DFT results

Within rVV10, C6H4O4 (P2_1/c) is found to have a formation enthalpy of -0.29 eV/atom. Within MACE-MPA-0 (machine-learned potential), ReCoSi (P-62m) is found to have a bulk modulus of 251 GPa. Fe7TaZr (Cm) was studied in MACE-MPA-0 (machine-learned potential), where its isotropic shear modulus μ (Hill approximation) equals 68.36 GPa, its VRH-averaged elastic modulus E equals 181.0 GPa, its Poisson's ratio from the Hill-averaged bulk and shear moduli equals 0.324, its longitudinal sound velocity v_l (polycrystalline) equals 5.339 km/s, its speed of sound (shear waves, polycrystal) equals 2.726 km/s and its θ_D from the mean sound velocity equals 383.8 K. rokühnite (H4FeO2Cl2) (+3% [001] uniaxial strain) was studied in B3LYP, where its largest atomic spin magnetic moment equals 3.639 Bohr magnetons. FeSi5 (I4/mcm) was studied in CHGNet 0.3.0 (machine-learned potential), where its volume per atom equals 13.2 Å³ per atom. PbGe2Cl6 (C2/m) was studied in r2SCAN, where its formation enthalpy equals -1.01 eV/atom. Within PBEsol, Y4Sr4Ba (I4/mmm) (remark: without LO-TO splitting) is found to have a highest-frequency Γ mode without LO–TO splitting of 111 cm-1. Al2MoTi3 (P-3m1) (uniaxial strain ∥ [0001]: +1.5%, transverse dimensions constant) was studied in vdW-DF-C09, where its calculated bandgap equals 0.00 eV. Within r2SCAN, gamma-In4Au9 is found to have a unit cell dimension a of 9.942 Å, a density of 15.08 g/cm3, an avg. NN distance r_NN of 2.819 Å, a shortest In–X distance (X in the first shell) of 2.810 Å and a longest In bond length in the first coordination shell of 3.199 Å. Measurements on it find a = 9.843 Å (diffraction) and a density of 15.6 g/cm³ (Al4Cu9 type). Within MS1, Ca2Sr2Sb2Te (I4/mmm) is found to have a calculated bandgap of 0.90 eV. Within PBEsol+DMFT, PdCr2Te6 (P-31m) (+0.5% [11-20] uniaxial strain) is found to have a largest lasting magnetic moment of any d shell in the paramagnetic regime of 3.130 Bohr magnetons and a max. d-shell μ_inst of 3.390 Bohr magnetons. K2NiF4-type calcium orthogermanate (ε_biax = -1.5% in the (001) plane) was studied in PBEsol, where its volume per atom equals 11.4 Å³ per atom. As measured, unstrained Ca2GeO4 (Pnma) has a volume of 14.46 Å³/atom (295 K, diffraction). CdZnSr4 (P4/nmm) (lattice parameters set to Ba4ZnCd values) was studied in vdW-DF-cx, where its calculated bandgap equals 0.00 eV. Within r2SCAN, Ge8SiC7 (P3m1) (remark: doubtful: it includes the strain energy of another functional's geometry) is found to have a formation enthalpy of 0.83 eV/atom. ZnMg2Sb2 (Ibam) was studied in vdW-DF2, where its average DOS within approximately ±0.2 eV of the Fermi level equals 0.180 states/eV per atom. Within WC, Sn4AlLi3La2 (P-4m2) is found to have a calculated bandgap of 0.00 eV. Within BEEF-vdW, PbCu2BeSe4 (Ama2) (+1.5% shear deformation between [010] and [001]) is found to have an average DOS within approximately ±0.4 eV of the Fermi level of 0.419 states/eV per atom. Ta2ZrC3 (I4/mmm) (-1.2% [100] uniaxial strain) was studied in PBEsol, where its average DOS within approximately ±0.2 eV of the Fermi level equals 0.298 states/eV per atom, its strain energy per atom equals 2.471 meV/atom and its uniaxial tensile stress (negative in compression) equals -5.838 GPa. Zn4KAs3 (P4/mmm) was studied in r²SCANh, where its calculated bandgap equals 0.87 eV. Al6Ni2Co3Rh (I4/mmm) was studied in HSE06, where its magnetization M equals 0.33 μ_B/atom. Within PBEsol+DMFT, Cd3Au4Mn (I4/mmm) is found to have a largest lasting magnetic moment of any d shell in the paramagnetic regime of 3.753 Bohr magnetons and a max. d-shell μ_inst of 3.840 Bohr magnetons. Within HISS, Al6NiRu3 (Amm2) is found to have an average DOS within approximately ±0.2 eV of the Fermi level of 0.222 states/eV per atom. CsK2Cl3 (P-3m1) was studied in vdW-DF-cx, where its volume per atom equals 34.5 Å³ per atom. Within TASK, C2H6N10O2 (P-1) (ε_biax = -1% in the (001) plane) (remark: doubtful) is found to have an electron band mass of 4.95 m_e. 2H-tantalum ditelluride was studied in r²SCAN+rVV10, where its average DOS within approximately ±0.2 eV of the Fermi level equals 0.891 states/eV per atom and its energy difference ΔE with respect to the octahedral 1T phase equals -6.40 meV/atom. AlGa2B2N5 (R3m) was studied in sX-LDA, where its calculated minimum direct energy gap equals 4.214 eV. Pt12Rh2Ir (I4/m) (at p = 5 GPa) was studied in PBEsol, where its average DOS within approximately ±0.4 eV of the Fermi level equals 1.484 states/eV per atom. ZnMgPbSe3 (P3m1) was studied in r2SCAN, where its volume per atom equals 28.6 Å³ per atom. Within HSE06, zirconia (Pbcn) is found to have a volume per atom of 12.4 Å³ per atom. When ZrO2 (P21/c) is measured, the volume is 11.74 Å³/atom (diffraction). Within HSE06+D3, Mo2WSe4Te2 (P3m1) (+2.4% [11-20] uniaxial strain) is found to have an average Poisson strain of -0.395 %. Within LDA, Pb2I3Br (P-3m1) (lattice parameters set to Ba2I3Br values) is found to have an electron band mass of 0.44 m_e. Within r2SCAN, RuNiCu (Imm2) is found to have a unit cell dimension a of 2.528 Å, a unit-cell edge length b of 3.637 Å, a unit-cell parameter c of 7.799 Å, a density of 10.34 g/cm3, an avg. NN distance r_NN of 2.528 Å and a shortest Cu–X distance (X in the first shell) of 2.528 Å.